| Compound | Symmetry | Case | Method | Remark | Highest spin magnetic moment among all atomic sites [μ_B] | expt. |
|---|---|---|---|---|---|---|
| tetragonal DyCuOSe(101) | No. 129 | d_slab = 3.5 Å | PBEsol | not the ground state; doubtful: differences from other cells or methods may come from unequal k-meshes, smearings or other settings | 4.656 | - |
| Sr2CoWO6 | I4/m | (100) surface, 5.5 Å film | PBEsol | not the ground state | 2.199 | - |
| trigonal RbFeS₂O₈ | No. 147 | Feᵢ (q = 0) defect, calculated in a cell of 36 atoms | r²SCAN | not the ground state; doubtful: the run may have ended in a false, metastable or unconverged electronic or spin state | 3.772 | - |
| trigonal ordered In₀.₂₅Al₀.₇₅P₀.₆₂₅As₀.₃₇₅ | No. 156 | In_P (q = 0) defect (site 5 of 5), calculated in a cell of 48 atoms | MGGAC | - | 0.427 | - |
| orthorhombic Cs₂Ni₃S₄(110) | No. 69 | d_slab = 10.1 Å | r2SCAN+rVV10 | - | 0.731 | - |
| tetragonal Sr₂MnGe₂O₇ | No. 113 | - | PBEsol | - | 4.042 | ordered moment = 3.99 μB (for Mn, 2.5 K, neutron powder diffraction) |
| rhombohedral Mg₂PbMnO₆ | No. 146 | - | SCAN+rVV10 | - | 2.747 | - |
| NiTa2O6 | P42/mnm | (100) surface, 7.1 Å film | HLE16 | - | 1.521 | - |
| K2SrBe2F8 | R-3m | Ga substituting for Be, 1 in 8 | HSE06 | doubtful: two programs disagree under PBEsol | 0.167 | - |
| monoclinic MnAu₈Cu₂(110) | No. 12 | d_slab = 7.7 Å | HSE06 | doubtful: the result may have an error that comes from the set-up or the analysis | 4.522 | - |
| aluminate sodalite Cd₄Al₆O₁₂Te | - | V_Cd (q = 0) defect, calculated in a cell of 46 atoms | r²SCAN | - | 0.574 | - |
| tetragonal Rb₂NiCl₅(100) | No. 107 | d_slab = 7.0 Å | r2SCAN+rVV10 | - | 0.848 | - |
| monoclinic CuWO₃F₂ | No. 11 | - | r2SCAN+rVV10 | - | 0.757 | - |
| UCrO4 | P21/c | - | MS-PBEl | - | 2.793 | - |
| UPS | P4/nmm | (100) surface, 5.6 Å film | HISS | - | 2.154 | - |
| trigonal CoPtF₆ | No. 163 | - | r²SCAN | - | 2.678 | - |
| Co4InO8 | F-43m | (001) surface, 4.1 Å film | r²SCAN | - | 0.177 | - |
| rhombohedral Cu₂RuBr₆ | No. 148 | - | LDA | - | 0.193 | - |
| orthorhombic aluminium tetraoxycarbide | No. 36 | Nb_Al defect (site 3 of 3), 12.5% Nb substitution | r²SCAN | doubtful: differences from other cells or methods may come from unequal k-meshes, smearings or other settings | 0.883 | - |
| orthorhombic SnBi₁₁Se₉O₁₂ | No. 38 | - | HSE06 | doubtful | 0.000 | - |
| WMo2VTe8 | P3m1 | - | r2SCAN+rVV10 | - | 1.233 | - |
| delafossite LaCuO2 | R-3m | V substituting for Cu, 1 in 8 | PBEsol | doubtful: differences from other cells or methods may come from unequal k-meshes, smearings or other settings | 1.369 | - |
| trigonal LiCrSe₂(112̄0) | No. 164 | d_slab = 10.9 Å | r²SCAN | - | 3.093 | - |
| GdCu4Ga | F-43m | - | PBEsol | - | 6.781 | - |
| trigonal Tl₂LiMnH₆ | No. 164 | - | HSE06 | - | 1.770 | - |
| double perovskite Ca₂FeOsO₆ | No. 14 | - | r2SCAN+rVV10 | - | 4.040 | - |
| monoclinic ZrVS₄(010) | No. 7 | d_slab = 6.0 Å | HSE03 | - | 1.156 | - |
| tetragonal FrMnSb | No. 129 | - | GAM | - | 4.206 | - |
| monoclinic Ga₂V₂O₇ | No. 12 | - | SCAN+rVV10 | - | 1.039 | - |
| rutile VO2 | P42/mnm | - | sX-LDA | - | 1.172 | - |
| CoFCl | P21/m | sheet, 1 layer | rVV10 | - | 2.554 | - |
| H2CuFe2As2O10 | P-1 | neutral O vacancy (next to 1 H), 34-atom cell | r2SCAN+rVV10 | not the ground state | 4.045 | - |